First-principles data

crystal; symmetry; system; functional; remark; result; experimental value
rock-salt titanium mononitride; -; -; DFT (LDA); without LO-TO splitting; ω_max(Γ) 549 cm^-1; -
Ga4P3As; Amm2; -; MS2; -; calculated band-gap energy 1.62 eV; GaP0.75As0.25 (alloy, F-43m): band gap 2.12 eV (300 K, indirect, single-crystal epitaxial film, optical measurement)
In3PAsBi; Pm; under biaxial strain of +1.6% in the (001) plane; SevenNet-0 (machine-learned potential); -; volume per atom 32.3 A^3/atom; -
SiO2; P6422; +1.5% uniaxial strain along [1-100]; non-SCC DFTB (tight binding); -; "E_strain 1.135 meV/atom; tension-positive uniaxial stress 1.901 GPa"; -
zirconium dioxide; P42/nmc; -; SevenNet-l3i5+D3(BJ) (machine-learned potential); -; volume per atom 11.5 A^3/atom; volume 11.13 Å³/atom (diffraction)
Si3TiO8; Cmmm; -; RPBE; -; m_e* 0.63 m_0; -
BaSb2; P21/m; under biaxial strain of +3% in the (001) plane; DFT (LDA); -; volume per atom 34.0 A^3/atom; -
Ni4GeSi3; Pm; -; DFT-PBEsol; -; "a-axis length 5.186 Å; cell parameter along the b axis 3.363 Å; c-axis length 5.589 Å; mass density 6.673 g/cm3; avg. NN distance r_NN 2.281 Å; β (conventional cell) 90.06 °"; -
RbBr2I; P4/mmm; -; PET-MAD-S 1.6 (machine-learned potential); -; "C11 12.12 GPa; C12 6.84 GPa; C13 0.08 GPa; C33 31.90 GPa; C44 -1.51 GPa"; -
Zr2Hf3N5; I4/mmm; -; PET-OMat-S (machine-learned potential); -; "isotropic shear modulus μ (Hill approximation) 132.3 GPa; E_Hill 336.8 GPa; C11 414.4 GPa; C12 208.5 GPa; C13 118.8 GPa; C33 506.0 GPa"; -
MoSi3C4; P3m1; -; GFN1-xTB (tight binding); without LO-TO splitting; ω_max(Γ) 750 cm^-1; -
ScGa3O6; Cm; -; WC; doubtful: it includes the strain energy of another functional's geometry; formation energy per atom -2.26 eV atom⁻¹; -
Hg2SeS; P-4m2; under biaxial strain of -3.6% in the (100) plane; Stillinger-Weber (force field); -; volume per atom 25.6 A^3/atom; -
In4GaP5; Imm2; +3% uniaxial strain parallel to [001]; DFT-PBEsol; -; volume per atom 24.5 A^3/atom; -
BaNi2Bi2O; P4/mmm; -; DFT-PBEsol; doubtful; D(E) averaged from about 0.2 eV below to about 0.2 eV above E_F 0.675 states/eV per atom; -
rhombohedral antimony; R-3m; -; PBE+D3; doubtful: the k-mesh, or the interpolation on it, may be too coarse; D(E) averaged from about 0.2 eV below to about 0.2 eV above E_F 0.064 states/eV per atom; -